Calculated properties

Calculations on a (111)-oriented Cu2Te3 surface (C2/m) with optB86b-vdW yield a work function of 4.81 eV.

With r²SCAN, we obtain for the (10-10) surface of Ba2Zn6Ge3 (P-62m) an adsorption energy of whole NH3 in r2SCAN of -0.77 eV.

Calculations on La2CuO4 (Cmce) with r²SCAN+rVV10 yield a volume of 13.4 Å³/atom. In experiments on it, the volume is 13.58 Å³/atom (diffraction).

With r²SCAN, we obtain for the (11-28) surface of Sr3SbBO3 (P63/mmc) a surface energy of 0.83 J/m2.

With r²SCAN, we obtain for TaWMo (Fmm2) a bulk modulus of 265 GPa.

With r²SCAN, against HSE06's band edges, we obtain for Na_Sr in Ruddlesden-Popper Sr2TiO4 (I4/mmm) a defect's donor level, below the conduction-band bottom of 2.70 eV, a defect's acceptor level, above the valence-band top of 0.82 eV and a defect's deepest level, from the nearer band edge of 0.82 eV.

Calculations on La5Pb2Sn2 (Cmce) with r²SCAN+rVV10 yield a formation energy of -0.89 eV/atom.

Calculations on ZrZn2Ge2 (Cmcm) with r²SCAN yield a formation energy of -0.35 eV/atom.

With a learned potential (on structures that it relaxed and DFT didn't), we obtain for Hf2ZrN4 (Cmcm) (ion: Cu, by: interstitial, directions: 1) a migration barrier for interstitial Cu along the easiest path, by a learned potential of 3.12 eV.

With BEEF-vdW, on RPBE's structures, we obtain for a (011)-oriented Sc4Si2N surface (Immm) (slab: large) an adsorption energy of O by BEEF-vdW of -3.02 eV.

Calculations on palmierite-type Ba3V2O8 with HSE06 yield a bulk modulus in HSE06 of 74 GPa, a shear modulus in HSE06 of 32 GPa and a Young's modulus in HSE06 of 84 GPa.

Calculations on Nb2Ga5 (P4/mbm) with r²SCAN yield a bulk modulus of 121 GPa.

Calculations on a (100)-oriented ScNbNi2Sn2 surface (I-42d) (slab: large) with the study of adsorption in HSE06 (starting from r²SCAN+rVV10's structures) yield an adsorption energy of CO by HSE06 of -2.15 eV.

With r²SCAN+D4, we obtain for HgAs2 (C2/m) a formation energy of 0.01 eV/atom.

With r²SCAN, we obtain for Fe3Ni4Al (I4/mmm) a density of 7.82 g/cm³, an energy above competing phases of 39 meV/atom, a cohesive energy of 4.74 eV/atom and a states at Fermi level of 0.47 per eV per atom.

Calculations on a (100)-oriented Cu2BeSnS4 surface (I-4) with r²SCAN yield a surface energy of 0.87 J/m2.

With r²SCAN+rVV10, we obtain for Cu2SnTe2Se (Imm2) a magnetic moment of 0.00 μB/atom.

With r²SCAN, against HSE06's band edges, we obtain for Cd_i in wurtzite CdTe (P63mc) a defect's donor level, below the conduction-band bottom of 0.37 eV and a defect's deepest level, from the nearer band edge of 0.77 eV.

Calculations on a (131)-oriented MgTi2Al3 surface (Cmmm) with r²SCAN yield a surface energy of 1.51 J/m2.

With r²SCAN+rVV10, we obtain for a (211)-oriented ordered BaHf0.75Ti0.25O3 surface (Im-3m) a surface energy of 1.65 J/m2.

With HSE06, we obtain for ordered Ba0.25Sr0.75HfO3 (Pm) a density of 7.80 g/cm³ and an energy above competing phases of 9 meV/atom.

With HSE06, we obtain for cubic CaTa2O6 a calculated band gap of 4.02 eV. When CaTa2O6 (phase not stated) is measured, the band gap is 4.0 eV.

With r²SCAN, we obtain for cubic VFeSb a shear modulus of 44 GPa and a Young's modulus of 108 GPa.

With r²SCAN+rVV10, we obtain for Ag2MoBr6 (P-31c) a bulk modulus of 39 GPa.